DFT results

Formula, Space group, System, Theory, ΔE_f [eV atom⁻¹], lab value
SnZnLi2, F-43m, -, PBE, -0.33, -
PdCuO2, Pmmm, -, r2SCAN, -0.66, -
CrMnO4, Cmcm, -, PBE+U, -1.94, -
NH4SbCl6, C2/c, -, r2SCAN+D4, -0.84, -
Ti5K2O8N2, C2/m, -, r2SCAN+rVV10, -2.79, -
CuCsCl3, P-1, -, r2SCAN+rVV10, -1.38, -
CdRbCl3, Pnma, -, r2SCAN+rVV10, -1.83, formation enthalpy -856.3 kJ/mol (by solution calorimetry)
CdCaCs4Se4, I222, -, r2SCAN+rVV10, -1.45, -
Mn7CuO12, Imm2, -, r2SCAN, -1.88, -
VMgTlO4, P63, -, r2SCAN, -2.37, -
VCsTeO6, Imma, -, r2SCAN, -1.86, -
Ni6Mg2BH, P4/mmm, -, r2SCAN, -0.23, -
Mn6Ni16Si7, Fm-3m, -, r2SCAN, -0.52, -
WLiCsO4, I-4, -, PBE, -2.29, -
Fe3Co2Ga, P-3m1, -, r2SCAN, -0.17, -
PtRbAs, P21/c, NSP calculation, r2SCAN, -0.63, -